Compound  Space group  System  Method  Cell volume per atom [Å³ per atom]  measured
cubic NaAu2  Fd-3m, #227  +1.5% strain applied along the [110] axis  DFT (PBE)  21  unstrained NaAu2 (Fd-3m): volume = 20.16 Å³/atom (diffraction)
Sb2NAs  P-4m2  -  PW91  25  -
orthorhombic zinc germanium nitride  Pna2_1, #33  -  PET-MAD-S 1.6 (machine-learned potential)  11  volume = 11.40 Å³/atom (diffraction)
monoclinic ordered Mg0.25Zn0.75O  Cm, #8  -  rigid-ion Morse (force field)  12  -
orthorhombic GeS  Pnma  -  rev-vdW-DF2  21  volume = 20.48 Å³/atom (diffraction)
rhombohedral ordered CdS0.5Se0.5  R-3m, #166  at a pressure of 2 GPa  DFT (LDA)  20  -
MnS2  Pa-3  spins alternating (001) planes  DFT (LDA)  13  -
antifluorite sodium telluride  -  -  PET-OMAD-S (machine-learned potential)  32  volume = 32.60 Å³/atom (diffraction)
monoclinic Pb2CrO5  C2/m, #12  +0.8% strain applied along the [100] axis  DFT (LDA)  15  unstrained Pb2CrO5 (C2/m): volume = 16.03 Å³/atom (diffraction)
Nb3V3Sn2  R32  -0.8% biaxial strain in the (0001) plane  DFT (LDA)  16  -
Cd2SeTe  R3m  -  DFT (PBEsol)  31  -
cubic Cs3BiCl6 (cesium hexachlorobismuthate(III))  Fm-3m, #225  -  MACE-MPA-0 (machine-learned potential)  43  Cs3BiCl6 (C2/c): volume = 36.04 Å³/atom (diffraction)
CdSeO3  Pnma  -  DFT (PBE)  14  volume = 13.43 Å³/atom (298 K, diffraction)
HgZnPI  Pmm2  -  PET-OMAD-S (machine-learned potential)  28  -
8H-zinc sulfide  -  -1% strain applied along the [0001] axis  SevenNet-l3i5 (machine-learned potential)  20  unstrained ZnS (8-layer polytype, P63mc): volume = 19.71 Å³/atom (diffraction)
tetragonal Hf2TaBa3O9  P4/mmm, #123  -  MACE-MPA-0 (machine-learned potential)  15  -